DFT results

crystal	symmetry	system	functional	remark	result	experiment
intermetallic CuCoPtNi	Pmmm	-	TPSS	doubtful	average v$_{F}$ 3.095 10⁵ m/s	-
TaNbAsP	Imm2	+2.4% biaxial strain in the (001) plane	DFT-PBE	doubtful	average v$_{F}$ 3.169 10⁵ m/s	-
NaP	P4/mmm	-	DFT-PBEsol	doubtful	average v$_{F}$ 11.54 10⁵ m/s	-
Ag	Fm-3m	-	SCAN	-	average v$_{F}$ 14.64 10⁵ m/s; Hill-averaged shear modulus G$_{H}$ 31.46 GPa; VRH-averaged elastic modulus E 86.18 GPa; C11 132.5 GPa; C12 99.05 GPa; C44 48.00 GPa	shear modulus 30 GPa (bulk), Young's modulus 83 GPa (polycrystal, annealed, commercial purity), C11 122.2 GPa (fcc, single crystal, 298 K), C12 89.7 GPa (single crystal, 293 K, isothermal), C44 45.4 GPa (cubic, 298 K)
4H-Cu	P63/mmc	-	LAK	doubtful	average v$_{F}$ 10.86 10⁵ m/s	-
intermetallic Co$_{2}$FeIn	Fm-3m	on the lattice of Co2FeAl	DFT (LDA)	-	average v$_{F}$ 5.742 10⁵ m/s; largest on-site spin moment 2.790 Bohr magnetons	-
intermetallic NaSn$_{3}$	Pm-3m	-	DFT (LDA)	doubtful	average v$_{F}$ 7.471 10⁵ m/s	-
intermetallic NiCu	P-6m2	-	DFT-PBE	doubtful	average v$_{F}$ 3.974 10⁵ m/s	-
Sn$_{2}$CGe	R3m	-	DFT (r2SCAN)	doubtful	average v$_{F}$ 4.432 10⁵ m/s	-
intermetallic Co$_{3}$Ir	Pmm2	-	DFT-PBEsol	-	average v$_{F}$ 2.685 10⁵ m/s; largest on-site spin moment 1.750 Bohr magnetons	-
Tl$_{2}$SbBi	P4/mmm	-	vdW-DF2	doubtful	average v$_{F}$ 6.762 10⁵ m/s	-
AuCu3-type LaPb$_{3}$	-	-	PBE+D3	doubtful	average v$_{F}$ 5.627 10⁵ m/s	-
PdTe2	P-3m1	-	rev-vdW-DF2	doubtful	average v$_{F}$ 6.168 10⁵ m/s; (ρλ)_c 14.55 10⁻¹⁶ Ω m²	-
δ-HfN	-	-	DFT-PBE	doubtful	average v$_{F}$ 10.99 10⁵ m/s	-
Mg3Bi	Pm-3m	-	rSCAN	doubtful	average v$_{F}$ 10.34 10⁵ m/s	-
intermetallic NiW$_{2}$	Fm-3m	-	DFT-PBE	doubtful	average v$_{F}$ 3.521 10⁵ m/s	-
L12 TaRh$_{3}$	-	-	DFT-PBE	-	average v$_{F}$ 5.085 10⁵ m/s; polarization-averaged intraband plasma energy 5.436 eV; (ρλ)_avg over directions 9.941 10⁻¹⁶ Ω m²	-
scandium aluminum arsenide ScAlAs$_{2}$	P4/mmm	-	DFT-PBE	-	average v$_{F}$ 5.747 10⁵ m/s	-
intermetallic Mn$_{2}$FeCo	Pmmm	+0.5% biaxial strain in the (001) plane	DFT (LDA)	-	average v$_{F}$ 2.187 10⁵ m/s; spin polarization near E$_{F}$ 28.10 %; largest on-site spin moment 2.176 Bohr magnetons; E$_{strained}$ − E$_{unstrained}$ 0.683 meV per atom; mean biaxial stress (tension positive) 2.256 GPa	-
CoFe	Pm-3m	-	DFT (r2SCAN)	doubtful	average v$_{F}$ 5.355 10⁵ m/s	-
molybdenum carbide MoC	Fm-3m	on the lattice of VC	DFT (LDA)	doubtful	average v$_{F}$ 7.004 10⁵ m/s	-
simple cubic Sb	-	at 6 GPa	DFT-PBEsol	-	average v$_{F}$ 16.67 10⁵ m/s	-
intermetallic V$_{2}$MoRu	Fm-3m	at 1.5 GPa	WC	doubtful	average v$_{F}$ 3.088 10⁵ m/s	-
rock salt AgF	Fm-3m	-	PBE+D3	-	average v$_{F}$ 2.009 10⁵ m/s	-
intermetallic CoNi$_{2}$Al	R3m	-	DFT-PBE	-	average v$_{F}$ 2.140 10⁵ m/s; spin polarization near E$_{F}$ -49.93 %; largest on-site spin moment 1.321 Bohr magnetons	-
hcp Rh	P6$_{3}$/mmc	+1% uniaxial strain along [0001]	DFT-PBE	doubtful	average v$_{F}$ 3.707 10⁵ m/s	-
intermetallic IrAl$_{3}$	Pmm2	-	DFT-PBEsol	-	average v$_{F}$ 4.779 10⁵ m/s	-
α′-Ag$_{3}$In	-	-	AM05	-	average v$_{F}$ 12.27 10⁵ m/s; Hill-averaged shear modulus G$_{H}$ 26.88 GPa; VRH-averaged elastic modulus E 73.78 GPa; C11 110.2 GPa; C12 89.33 GPa; C44 49.66 GPa	Ag3In (alloy, P63/mmc): Young's modulus 82.3 GPa (303 K, nanoindentation)
AgIn	P3m1	+1.6% uniaxial strain along [0001], other dimensions held	SCAN	-	average v$_{F}$ 9.713 10⁵ m/s; E$_{strained}$ − E$_{unstrained}$ 1.280 meV per atom; stress along the uniaxial loading direction (positive for tension) 1.527 GPa	-
hafnium titanium silicide HfTiSi$_{2}$	Cmmm	at 5 GPa	DFT (r2SCAN)	doubtful	average v$_{F}$ 4.500 10⁵ m/s	-
intermetallic TiCoCu$_{2}$	P4mm	-	DFT (r2SCAN)	-	average v$_{F}$ 2.737 10⁵ m/s	-
L12 Pt$_{3}$Ag	-	+1.5% biaxial strain in the (110) plane, other dimensions held	WC	doubtful	average v$_{F}$ 3.888 10⁵ m/s	-